| compound | space group | case | functional | remark | result | experiment |
|---|---|---|---|---|---|---|
| CGeSi$_2$ | P3m1 | neutral Si on the Ge site ($\mathrm{Si_{Ge}}$) (site 2 of 2), 32-atom supercell | GGA-PBE | - | density of states N(E) averaged over approximately E$_F$ ± 0.4 eV 0.141 states/eV per atom | - |
| ordered YNbN$_2$Se$_{0.5}$S$_{0.5}$ | P$\bar{6}$m2 | C replacing N ($\mathrm{C_{N}}$) (3-fold site), 8.33% C doping | GGA-PBEsol | - | lattice parameter a 3.656 angstrom; unit cell dimension c 12.94 angstrom; average distance from the impurity site to the 3 nearest atoms 2.163 angstrom; relative change in mean atomic volume 0.610 % | - |
| ordered MoS$_{1.5}$Se$_{0.5}$ | Pm | - | SCAN | doubtful: it includes the strain energy of another functional's geometry | formation energy -0.90 eV atom⁻¹ | - |
| Pb2ZrNbO6 | Fm-3m | - | MS2 | doubtful: it includes the strain energy of another functional's geometry | formation energy -2.23 eV atom⁻¹ | - |
| SrAg2Sn2 | I4/mmm | - | vdW-DF2 | - | formation energy -0.29 eV atom⁻¹ | - |
| SnSSe | Cm | As substituting for Se (site 3 of 3), 25% As | GGA-PBE | - | lattice parameter a 13.02 angstrom; unit cell dimension b 7.435 angstrom; unit cell dimension c 7.731 angstrom; average distance from the impurity site to the 3 nearest atoms 2.758 angstrom; relative change in mean atomic volume -0.896 % | - |
| Mg3CdO4 | Pm-3m | - | GGA-PBEsol | - | Debye temperature Θ$_D$ from the average sound velocity 668.7 K | - |
| tetragonal thallium indium ditelluride | I4/mcm | - | r2SCAN meta-GGA | - | bulk elastic modulus 23 GPa | bulk modulus = 19.4 GPa (tetragonal TlSe-type (B37), powder, high-pressure synchrotron XRD) |
| BiSbO2Br2 | - | sheet | r2SCAN meta-GGA | - | electron affinity χ 4.86 eV | - |
| tetragonal hafnium oxide | - | (100) slab, film thickness 8.9 Å | revPBE | - | valence band maximum below the vacuum level 4.87 eV | - |
| cubic strontium titanate | - | - | GGA-PBEsol | - | average volume per atom 11.8 Å3/atom | volume = 11.85 Å³/atom (diffraction) |
| cubic cesium silver indium chloride | - | - | PET-OMAD-S (machine-learned potential) | - | bulk elastic modulus 32 GPa | - |
| ordered Mg$_{0.5}$Hg$_{1.5}$GeSe$_4$ | C2 | - | optB88-vdW | - | formation energy -0.45 eV atom⁻¹ | - |
| cadmium selenide | P6$_3$/mmc | (11$\bar{2}$0) slab, film thickness 8.1 Å | GGA-PBEsol | - | electron affinity χ 5.16 eV | CdSe (P63mc): electron affinity = 4.95 eV (approximate value) |
| Cl$_4$PbSr | - | slab cut parallel to the (11$\bar{2}$0) plane, roughly 8 Å in thickness, a {110} face of the cubic parent, outermost lead substituted with germanium | PBE0@PBE | - | electron affinity χ 2.41 eV | - |
| wurtzite InSb | P63mc | (11-20) surface, 7.0 Å film | PW91 | doubtful: it includes the strain energy of another functional's geometry | surface energy 0.36 J m-2 | - |
| CN$_2$Ti$_3$ | C2/m | (100) slab, film thickness 13.5 Å | r2SCAN meta-GGA | - | surface energy 3.49 J m-2 | - |
| Al$_2$As$_6$Ga$_3$Sc | P31m | - | DFT-LDA | - | average volume per atom 23.1 Å3/atom | - |
| PbTe | P63/mmc | (010) surface, 15.5 Å film | revTPSS | doubtful: it includes the strain energy of another functional's geometry | surface energy 0.28 J m-2 | - |
| F$_8$Mn$_3$Zn | P2/m | - | LDA+U | - | effective mass of electrons 0.48 m_0 | - |
| ordered Cs$_{0.5}$K$_{0.5}$TlO | P$\bar{1}$ | neutral native Cs interstitial ($\mathrm{Cs_{i}}$), 36-atom cell, chemical potentials of the pure elements | AM05 | doubtful: it includes the strain energy of another functional's geometry | ΔE$_f$ 1.69 eV | - |
| NbO$_6$RuSr$_2$ | I4/m | neutral O monovacancy ($\mathrm{V_{O}}$) (4-fold site), 30-atom cell, chemical potentials of the pure elements | GGA-PBEsol | - | ΔE$_f$ 4.76 eV | - |
| ordered MoSe$_{0.5}$Te$_{1.5}$ | P3m1 | - | B3LYP | - | calculated largest E$_g$ near the Fermi energy 1.518 eV; calculated energy of the lowest unoccupied state relative to the highest occupied state 1.518 eV | - |
| Fe3O4 | Fd-3m | Mn substituting for Fe (4-fold site), 1 in 12 | GGA-PBEsol | not the ground state | lattice parameter a 8.081 angstrom; average distance from the impurity site to the 4 nearest atoms 1.946 angstrom; relative change in mean atomic volume 0.672 % | - |
| C$_2$TaTi | P4/mmm | Mn replacing Ti ($\mathrm{Mn_{Ti}}$), 1 out of 8 | r2SCAN meta-GGA | - | energy of substitution 3.12 eV | - |
| Ag2F | P-3m1 | - | DFT-LDA | - | lattice parameter a 2.889 angstrom; unit cell dimension c 5.685 angstrom; ρ$_{calc}$ 9.488 g/cm^3; mean distance to the closest neighbouring atom 2.416 angstrom; smallest interatomic separation 2.416 angstrom | a = 3.002, c = 5.701 Å (trigonal (C6)), density = 8.6 g/cm³ (298 K) |
| O$_4$RuTi | Cmmm | - | r2SCAN+rVV10 | - | net spin moment 0.33 Bohr magnetons per atom | - |
| ordered Zr$_{0.5}$Ti$_{0.5}$O$_2$ | C2/m | N replacing O ($\mathrm{N_{O}}$) (site 1 of 4), 1 out of 24 | PBE+U | - | total magnetic moment per cell 1 Bohr magnetons; maximum spin magnetic moment on a single atom 0.640 Bohr magnetons | - |
| tungsten diarsenide | C2/m | (100) slab, film thickness 8.0 Å | WC | - | density of states N(E) averaged over approximately E$_F$ ± 0.2 eV 0.688 states/eV per atom | - |
| hexagonal GePd$_2$ | P$\bar{6}$2m | (10$\bar{1}$0) slab, film thickness 17.3 Å | rev-vdW-DF2 | - | vacuum work function 4.88 eV | - |
| C$_4$NbSi$_3$ | P3m1 | - | MACE-MPA-0 (machine-learned potential) | - | average volume per atom 11.5 Å3/atom | - |
| scheelite-type hafnium germanate | - | Nb replacing Hf ($\mathrm{Nb_{Hf}}$), 1 out of 4 | GGA-PBEsol | - | calculated largest E$_g$ near the Fermi energy 2.810 eV; calculated energy of the lowest unoccupied state relative to the highest occupied state 0.614 eV | - |